{"formula": "F1 Li4 O4 V1", "sg": "Cc", "xc": "PBE+U", "volume [Å³/atom]": 11.5}
{"formula": "Hf1 Mo1 S4", "sg": "Cmmm", "xc": "r²SCAN", "volume [Å³/atom]": 20.6}
{"formula": "TiPtSi", "sg": "F-43m", "xc": "GGA-PBEsol", "volume [Å³/atom]": 16.6}
{"formula": "zinc-blende ScN", "sg": "F-43m", "xc": "GGA-PBE", "volume [Å³/atom]": 14.7, "lab value": "ScN (Fm-3m): volume = 11.39 Å³/atom (diffraction)"}
{"formula": "Al3 Cu1 Ni1 Rh1", "sg": "Amm2", "xc": "LDA", "volume [Å³/atom]": 12.3}
{"formula": "Ge3 N8 Si2 Sn1", "sg": "Pm", "xc": "GGA-PBE", "volume [Å³/atom]": 12.6}
{"formula": "trigonal selenium", "sg": "P3221", "case": "+2.4% equibiaxial strain in (0001)", "xc": "PET-MAD-S 1.6+D3(BJ) (machine-learned potential)", "remark": "doubtful: it relaxed to a cell whose proportions differ from the given one's by over 8%", "volume [Å³/atom]": 28.7, "lab value": "unstrained Se (P3121): volume = 26.10 Å³/atom (diffraction)"}
{"formula": "fluorite-type platinum dialuminide", "sg": "Fm-3m", "xc": "PET-MAD-S 1.6 (machine-learned potential)", "volume [Å³/atom]": 17.2, "lab value": "volume = 17.20 Å³/atom (diffraction)"}
{"formula": "In1 La2 Rh2", "sg": "P4/mbm", "xc": "r²SCAN", "volume [Å³/atom]": 23.4}
{"formula": "In7 Ni4 Sb1", "sg": "R3m", "case": "+1.2% equibiaxial strain in (0001)", "xc": "GGA-PBE", "volume [Å³/atom]": 20.5}
{"formula": "Ag1 Mg3", "sg": "P63/mmc", "xc": "PET-MAD-S 1.6 (machine-learned potential)", "volume [Å³/atom]": 19.9}
{"formula": "C1 N1 Zr2", "sg": "C2/m", "case": "under uniaxial strain of -2.4% in the [010] direction", "xc": "LDA", "volume [Å³/atom]": 11.9}
{"formula": "WMoSe4", "sg": "P-6m2", "xc": "rev-vdW-DF2", "volume [Å³/atom]": 20.6}
{"formula": "alpha-zirconium", "xc": "GGA-PBEsol", "volume [Å³/atom]": 22.5, "lab value": "volume = 23.28 Å³/atom (diffraction)"}
{"formula": "Ga10 Lu3 Ni1", "sg": "Cm", "xc": "GGA-PBE", "volume [Å³/atom]": 18.2}
{"formula": "As1 Ga1 In1 Sb1", "sg": "P3m1", "xc": "GGA-PBEsol", "volume [Å³/atom]": 28.4}